ScInNb2O8 (space group #3) by PBEsol → lattice parameter along the a axis 4.836 Å, lattice parameter b 5.731 Å, unit-cell parameter c 5.108 Å, D_calc 5.555 g/cc, mean nearest-neighbour distance 1.945 Å, angle β between the conventional lattice vectors a and c 91.06 deg
Cs2NiF6 (space group #225) by PBE → Hill shear modulus 6.66 GPa, polycrystalline Young's modulus (Hill) 17.56 GPa, second-order elastic constant C11 25.14 GPa, second-order elastic constant C12 11.63 GPa, second-order elastic constant C44 6.60 GPa
ordered Ta0.5Nb0.5Ru (space group #139) by PET-MAD-S 1.6 (machine-learned potential) (remark: doubtful: it relaxed to a cell whose proportions differ from the given one's by over 8%) → incompressibility 205 GPa
zinc-blende CdTe (space group F-43m), +2% biaxial strain in the (111) plane, other dimensions held by PBE → lowest zone-centre optic mode frequency (negative when imaginary) 120.3 1/cm
YNi4B (space group #191) by optB88-vdW → DOS within ~0.4 eV of E_F 0.561 states/eV per atom
B2 ScRu, -1.5% equibiaxial strain in (001) by CHGNet 0.3.0 (machine-learned potential) (remark: without LO-TO splitting) → highest Γ-point phonon frequency 111 1/cm
α-CsPbBr3 by PW91 → electron effective mass 0.22 m_e
ordered PbHf0.5Zr0.5O3 (space group #123) by r2SCAN → formation enthalpy -2.7 eV/atom
Pt3Ni3Al2 (space group #47), +0.8% equibiaxial strain in (001) by EAM (force field) → strain-induced change in total energy 0.789 meV/atom, mean biaxial stress (tension positive) 1.160 GPa
ordered MoS0.5Se1.5, two-dimensional crystal, uniaxial Δa/a_0 = +4%, with a the shortest lattice vector by RPBE (remark: doubtful) → conduction band minimum below the vacuum level 4.0 eV
NiGeAs (space group F-43m) by LDA (remark: without LO-TO splitting) → highest Γ-point phonon frequency 189 1/cm
HgBr2 (space group #137) by rev-vdW-DF2 (remark: without LO-TO splitting) → highest Γ-point phonon frequency 161 1/cm
TaSbO5 (space group I4mm), at 10 GPa by PBE → average volume per atom 17 Å^3/atom
A15 Ti3Au, +2% equibiaxial strain in (001) by EAM (force field) → strain-induced change in total energy 9.259 meV/atom, mean biaxial stress (tension positive) 3.879 GPa
Ir2Ni (space group #164) by PET-OMat-S (machine-learned potential) → average volume per atom 13 Å^3/atom
KBaAu2Al2 (space group #8) by PBE → D_calc 6.425 g/cc, mean nearest-neighbour distance 2.839 Å, lattice parameter along the a axis 11.14 Å, lattice parameter b 5.079 Å, unit-cell parameter c 7.819 Å, angle β between the conventional lattice vectors a and c 133.2 deg
YSc2AlN4 (space group #10) by PBEsol → lowest zone-centre optic mode frequency (negative when imaginary) -88.98 1/cm
SrZrRu6Si4 (space group #191), under 8 GPa pressure by r2SCAN → DOS within ~0.4 eV of E_F 0.757 states/eV per atom
Pb2STe (space group Pmm2), -1.5% biaxial strain in the (100) plane by PBEsol (remark: doubtful: the gap is so narrow that the bands may be inverted) → electron effective mass 0.17 m_e
In2GaAlS6 (space group R3), R3 order with 75% unlike pairs by revPBE+D3(BJ) → computed E_gap 1.1 eV
Ba2NbTiO6 (space group #123) by MACE-MPA-0 (machine-learned potential) (remark: without LO-TO splitting) → highest Γ-point phonon frequency 463 1/cm
Lu2ScTiO6 (space group #87) by PBE (remark: doubtful) → formation enthalpy -3.1 eV/atom
cubic CaTiO3 (space group #221), under 1.5 GPa pressure by PET-MAD-S 1.6 (machine-learned potential) → average volume per atom 11 Å^3/atom [measured: CaTiO3 (Pnma) at ambient pressure: volume 11.18 Å³/atom (diffraction)]
Cr2S3 (space group #148) by r2SCAN → average volume per atom 17 Å^3/atom
Pd (space group Fm-3m), at 20 GPa by PBEsol → DOS within ~0.2 eV of E_F 2.035 states/eV per atom, mean Fermi velocity ⟨v_F⟩ 3.128 10⁵ m/s, Drude plasma energy ħω_p averaged over directions 7.812 eV, direction-averaged resistivity scaling figure of merit (ρ_0λ) 3.909 10⁻¹⁶ Ω m² [measured: Pd (Fm-3m) at ambient pressure: plasma energy 6.5 eV (crystalline, Drude fit)]
W2HfSnS8 (space group #12) by PBE → average volume per atom 22 Å^3/atom
2H-Si0.5Ge0.5, (10-10) biaxial strain, ε_∥ = +2.4%, ε_⊥ = 0 by PBE (remark: without LO-TO splitting) → highest Γ-point phonon frequency 383 1/cm [measured: Si0.5Ge0.5 (diamond-type random alloy, Fd-3m): highest zone-centre phonon 490 cm⁻¹ (film, 300 K, Raman scattering)]
B6P (space group #166), -2% equibiaxial strain in (10-10) by PBEsol → computed E_g (direct) 2.302 eV
LaTiSi2 (space group Pmn21) by PBEsol → average volume per atom 20 Å^3/atom
In3SbSe3Te3 (space group #6), in the unit cell of Bi3SbSe3Te3 by LDA → DOS within ~0.2 eV of E_F 0.209 states/eV per atom
4H-SiC, under 6 GPa pressure by PBEsol → computed E_gap 2.1 eV [measured: SiC (4H, P63mc) at ambient pressure: band gap 3.28 eV]
ordered Na0.5Li0.5AlO2 (space group #7), -2% equibiaxial strain in (100) by PBE → longest Al bond length in the first coordination shell 1.797 Å, out-of-plane strain normal to (100) 1.301 %